PBE run on trigonal CuPtCo (P3m1), +1.5% biaxial strain in the (0001) plane finished: strain normal to the (0001) plane = -1.029 %
PBE+D3(BJ) run on monoclinic indium(II) sulfide (C2/m), +3% biaxial strain in the (010) plane finished: theoretical band gap = 0.61 eV [measured: unstrained InS (Pnnm): band gap = 1.9 eV (single crystal, 300 K, optical measurements)]
WC run on pyrochlore cadmium niobate finished: volume = 12.7 Å³/atom [measured: volume = 12.67 Å³/atom (diffraction)]
HSE06 run on tetragonal Ti2HfPb3O9 (P4mm) finished: theoretical band gap = 3.03 eV
revTPSS run on orthorhombic Ga4NAs3 (Cmmm) finished: density of states within about 0.2 eV of the Fermi level = 0.443 states/eV per atom
PET-OMat-S (machine-learned potential) run on La2FeCoO6 (C2/c) finished: bulk modulus = 141 GPa
PET-OMAD-S (machine-learned potential) run on Cd5ZnS5Se (P3m1), at 1 GPa finished: volume = 24.0 Å³/atom
SevenNet-l3i5 (machine-learned potential) run on tetragonal LaMg7 (P4/mmm), +2% biaxial strain in the (001) plane finished: lowest optical phonon at the zone centre (negative if imaginary) = 62.79 cm⁻¹
r2SCAN run on CaI2 (P42/mnm) finished: melting point = 794.6 K [measured: CaI2 (P-3m1): melting point = 784 °C]
LDA run on rhombohedral lithium aluminum ditelluride (R-3m) finished: formation energy = -0.63 eV/atom
PBE run on FeS (P4/nmm) (remark: not the ground state) finished: density = 4.721 g/cm³, mean distance to the nearest neighbour = 2.184 Å, lattice constant a = 3.119 Å, lattice constant c = 6.357 Å, mean distance from the Fe site to its 6 nearest neighbours = 2.362 Å [measured: density = 4.3 g/cm³ (mackinawite, natural mineral, minor Ni, calculated from X-ray cell), a = 3.674, c = 5.033 Å (mackinawite, listed as Fe(1+x)S)]
PBE run on cubic PbAu2 (Fd-3m) finished: shear modulus (Hill average) = 21.78 GPa, Young's modulus (Hill average) = 60.29 GPa, elastic constant C11 = 113.0 GPa, elastic constant C12 = 73.64 GPa, elastic constant C44 = 23.31 GPa
r2SCAN run on rhombohedral Cd3SSe2 (R3), +3% biaxial strain in the (0001) plane, other dimensions held finished: hole mass (harmonic mean over directions) = 0.285 m_e, mean in-plane stress, positive in tension = 3.246 GPa
MACE-MPA-0 (machine-learned potential) run on Ca3In2As4 (Pnnm), -1.5% biaxial strain in the (010) plane finished: volume = 26.1 Å³/atom
LDA run on wurtzite cadmium monosulfide (P6_3mc), +1% biaxial strain in the (10-10) plane finished: energy relative to the unstrained cell = 1.154 meV/atom, mean in-plane stress, positive in tension = 0.876 GPa
r2SCAN run on monoclinic MoW2NbSi8 (P2/m) finished: density of states within about 0.4 eV of the Fermi level = 0.199 states/eV per atom
PBEsol run on Sn5Se4Te (C2/m), at 0.5 GPa finished: volume = 27.0 Å³/atom
PBE run on Co2RuNi (P-6m2) (remark: not the ground state) finished: density of states within about 0.2 eV of the Fermi level = 1.385 states/eV per atom, mean Fermi velocity = 2.547 10⁵ m/s, spin polarisation near the Fermi level = -46.11 %, largest spin moment on one atom = 1.429 μB, Drude plasma energy (mean over directions) = 5.563 eV, Drude plasma energy (in the basal plane) = 6.046 eV
PBE run on hexagonal AlGaIn2O6 (P-6m2), +1.5% uniaxial strain along [0001] finished: theoretical smallest direct gap = 2.136 eV
PET-OMAD-S (machine-learned potential) run on BaSrNI (R3m) finished: volume = 28.3 Å³/atom
PBEsol run on monoclinic FeMnB2 (P2_1/m) finished: lattice constant a = 4.023 Å, lattice constant b = 2.949 Å, lattice constant c = 5.344 Å, density = 6.936 g/cm³, mean distance to the nearest neighbour = 1.961 Å, β of the conventional cell = 90.06 °
PBEsol run on hexagonal Na2PF (P-6m2), at 5 GPa finished: volume = 16.8 Å³/atom
SevenNet-l3i5 (machine-learned potential) run on orthorhombic Zn3Sn2O5 (Imm2) (remark: without LO-TO splitting) finished: highest zone-center phonon = 537 cm-1
PBEsol run on monoclinic Zn6Cd2S6TeSe (Pm), +3% biaxial strain in the (100) plane finished: lattice constant a = 6.684 Å, lattice constant b = 4.072 Å, lattice constant c = 13.62 Å, density = 4.629 g/cm³, mean distance to the nearest neighbour = 2.396 Å, shortest distance from Te to its first shell of neighbours = 2.566 Å
MACE-MPA-0 (machine-learned potential) run on BTaC2 (R3m) (remark: doubtful: it relaxed to a cell whose proportions differ from the given one's by over 8%) finished: formation energy = 0.47 eV/atom
PBE+D3(BJ) run on monoclinic ZrHfCl8 (P2) finished: formation energy = -1.93 eV/atom
PBEsol run on MgO (F-43m) finished: bulk modulus = 122 GPa [measured: MgO (phase not stated): bulk modulus = 156 GPa (isothermal, Murnaghan fit to 94.1 GPa, diamond anvil compression)]
PET-OMAD-S (machine-learned potential) run on cubic TlRb2SbCl6 (Fm-3m) finished: volume = 34.7 Å³/atom
PBE+D3 run on GaAl6As7 (R3m) finished: theoretical smallest direct gap = 1.192 eV
PBE run on rhombohedral Zr3Hf2N5 (R-3m), +0.5% uniaxial strain along [010] finished: density of states within about 0.2 eV of the Fermi level = 0.327 states/eV per atom, energy relative to the unstrained cell = 0.305 meV/atom, uniaxial stress, positive in tension = 1.804 GPa
PBE run on orthorhombic Ga4P3Sb (Amm2), on the lattice of In4P3Sb finished: bulk modulus = 17 GPa
PBEsol run on Ni2WSn (Fm-3m) finished: density of states within about 0.2 eV of the Fermi level = 1.105 states/eV per atom, mean Fermi velocity = 2.756 10⁵ m/s